B5AlN4P2 (Cm) / PET-OMat-S (machine-learned potential) (remark: without LO-TO splitting) / top optical phonon: 1350 cm-1
tetragonal Ba5Si3 (I4/mcm, No. 140) / MACE-MPA-0 (machine-learned potential) (remark: without LO-TO splitting) / top optical phonon: 338 cm-1
rhombohedral GeTe / LDA (remark: without LO-TO splitting) / top optical phonon: 135 cm-1; vs expt.: highest zone-centre phonon = 122 cm⁻¹ (rhombohedral, A1 mode, Raman)
monoclinic Hf3TiAlSi3 (Pm, No. 6) / PET-OMAD-S (machine-learned potential) (remark: without LO-TO splitting) / top optical phonon: 433 cm-1
trigonal Cd2PI (P3m1, No. 156) / MACE-MPA-0 (machine-learned potential) (remark: without LO-TO splitting) / top optical phonon: 294 cm-1
wurtzite ZnTe (P63mc) / PBE (remark: without LO-TO splitting) / top optical phonon: 171 cm-1; vs expt.: ZnTe (F-43m): highest zone-centre phonon = 176.8 cm⁻¹ (inelastic neutron scattering at room temperature)
orthorhombic TaNbP2 (Imm2, No. 44), (001) biaxial strain, ε = +0.8% / SevenNet-l3i5 (machine-learned potential) (remark: without LO-TO splitting) / top optical phonon: 323 cm-1
tetragonal IrCu2 (I4/mmm, No. 139) / MACE-MPA-0 (machine-learned potential) (remark: without LO-TO splitting) / top optical phonon: 207 cm-1
rhombohedral SnZrTe3 (R3m, No. 160) / SevenNet-l3i5 (machine-learned potential) (remark: without LO-TO splitting) / top optical phonon: 179 cm-1
orthorhombic Sc2AlN3 (Immm, No. 71) / PBEsol (remark: without LO-TO splitting) / top optical phonon: 624 cm-1
orthorhombic Sc2InAl3N6 (Amm2, No. 38) / PET-MAD-S 1.6 (machine-learned potential) (remark: without LO-TO splitting) / top optical phonon: 744 cm-1
1T-NiTe2 (P-3m1), +1.5% biaxial strain in the (10-10) plane / PBE+D3(BJ) (remark: without LO-TO splitting) / top optical phonon: 220 cm-1
rock-salt LaSe (Fm-3m) / SevenNet-l3i5 (machine-learned potential) (remark: without LO-TO splitting) / top optical phonon: 170 cm-1
tetragonal WHfS4 (I-4, No. 82) / MACE-MPA-0 (machine-learned potential) (remark: without LO-TO splitting) / top optical phonon: 377 cm-1
orthorhombic AlTaO4 (Cmmm, No. 65), at a pressure of 6 GPa / PET-OMAD-S (machine-learned potential) (remark: without LO-TO splitting) / top optical phonon: 861 cm-1
TaNbC (P-3m1), +1.5% biaxial strain in the (11-20) plane / PBE (remark: without LO-TO splitting) / top optical phonon: 631 cm-1